{"formula": "Ca2YAu3(010) slab", "sg": "Cmmm", "case": "15.2 Å film", "xc": "PBEsol", "surface energy [J/m²]": 0.7}
{"formula": "Fe2Pt2PdNi3", "sg": "C2/m", "xc": "HSE06", "density of states within about 0.4 eV of the Fermi level [states/eV per atom]": 0.229, "spin polarisation near the Fermi level [%]": -22.05, "largest spin moment on one atom [μB]": 3.606}
{"formula": "Au2Cu2Sn", "sg": "I4mm", "case": "neutral Sn-on-Au antisite (10-fold site), 25-atom cell, from the pure elements", "xc": "PBEsol", "formation energy [eV]": 0.3}
{"formula": "lanthanum oxide bromide", "case": "(101) slab, about 14 Å thick, with Bi for the outermost La", "xc": "HSEsol", "electron affinity [eV]": 2.9}
{"formula": "YNi4Zn8", "sg": "C2/m", "case": "N_i^{0}, 26-atom cell", "xc": "optPBE-vdW", "density of states within about 0.4 eV of the Fermi level [states/eV per atom]": 0.436}
{"formula": "La2SnO", "sg": "P4/nmm", "xc": "SOGGA", "remark": "doubtful: it includes the strain energy of another functional's geometry", "formation energy [eV per atom]": -1.9}
{"formula": "ditin trisulfide", "sg": "R-3", "xc": "rev-vdW-DF2", "formation energy [eV per atom]": -0.5, "experimental value": "Sn2S3 (Pnma): formation enthalpy = -0.5275 eV/atom (powder, 298 K, Knudsen effusion mass loss)"}
{"formula": "Ba4Ga6Al8SiGe", "sg": "I-42m", "xc": "r2SCAN+D3(BJ)", "formation energy [eV per atom]": -0.4}
{"formula": "moly disilicide", "case": "(001) slab, about 8 Å thick, with As for the outermost Si", "xc": "LDA", "density of states within about 0.2 eV of the Fermi level [states/eV per atom]": 0.714}
{"formula": "Zr3Mo3N4", "sg": "R32", "case": "H_i^{0}, 40-atom cell", "xc": "HSE06", "density of states within about 0.4 eV of the Fermi level [states/eV per atom]": 0.382}
{"formula": "Mo4S5Se2Te", "sg": "Pm", "case": "isolated sheet, 2 layers", "xc": "r2SCAN+D3(BJ)", "remark": "doubtful", "electron affinity [eV]": 3.9}
{"formula": "In3AlN2As2(010) slab", "sg": "Cm", "case": "9.1 Å film", "xc": "r²SCAN", "computed smallest direct gap [eV]": 0.177}
{"formula": "ReAl12", "sg": "Im-3", "case": "In_Al, 8.33% In", "xc": "HSE06", "density of states within about 0.4 eV of the Fermi level [states/eV per atom]": 0.205}
{"formula": "TiWNi2Si2", "sg": "P21/m", "case": "Cu_Ni (site 2 of 2), 1 in 8", "xc": "r²SCAN", "substitution energy [eV]": 0.9}
{"formula": "KScS2(11-20) slab", "sg": "R-3m", "case": "3.8 Å film", "xc": "PBEsol", "electron affinity [eV]": 2.6}
{"formula": "NpOSe", "sg": "P4/nmm", "case": "Cl_Se, 1 in 8", "xc": "PBEsol", "remark": "doubtful", "density of states within about 0.4 eV of the Fermi level [states/eV per atom]": 1.682, "spin polarisation near the Fermi level [%]": 99.38}
{"formula": "SrIr2GaSn", "sg": "Cmme", "case": "Pb_Sn, 1 in 6", "xc": "r2SCAN+SOC", "density of states within about 0.4 eV of the Fermi level [states/eV per atom]": 0.437}
{"formula": "BiAs3Se6", "sg": "P21/m", "case": "(100) surface, 21.9 Å film", "xc": "HSE06", "remark": "doubtful: it includes the strain energy of another functional's geometry", "surface energy [J/m²]": 0.2}
{"formula": "MgZn3O4", "sg": "Cmcm", "case": "(010) surface, 7.8 Å film", "xc": "HSE12s", "computed smallest direct gap [eV]": 0.781, "experimental value": "Mg0.25Zn0.75O (alloy, wurtzite, P63mc): band gap = 3.8 eV (film, 300 K, optical absorption)"}
{"formula": "Sr3Pt4Zn4", "sg": "I-42m", "case": "v_Zn^{0}, 33-atom cell", "xc": "HSEsol", "density of states within about 0.4 eV of the Fermi level [states/eV per atom]": 0.311}
{"formula": "CuAl2-type Ta2Ni", "xc": "PET-OMat-S (machine-learned potential)", "elastic constant C44 [GPa]": 71.89, "Poisson's ratio (Hill average)": 0.344, "longitudinal speed of sound in a polycrystal [km/s]": 4.476, "transverse speed of sound in a polycrystal [km/s]": 2.183, "elastic Debye temperature [K]": 292.1}
{"formula": "gamma-indium(II) selenide", "case": "Sr_In (site 1 of 2), 1 in 14", "xc": "HSE06+D3(BJ)", "remark": "doubtful: it includes the strain energy of another functional's geometry", "substitution energy [eV]": -1.2}
{"formula": "V8Ru(110) slab", "sg": "I4/mmm", "case": "18.8 Å film", "xc": "r²SCAN", "mean distance to the nearest neighbour [Å]": 2.539, "distance between the film's outermost nuclei [Å]": 16.73, "shortest distance between two atoms [Å]": 2.517}
{"formula": "KH4F5", "sg": "I41/a", "case": "Se_F (3-fold site), 1 in 20", "xc": "PBEsol", "substitution energy [eV]": 5.4}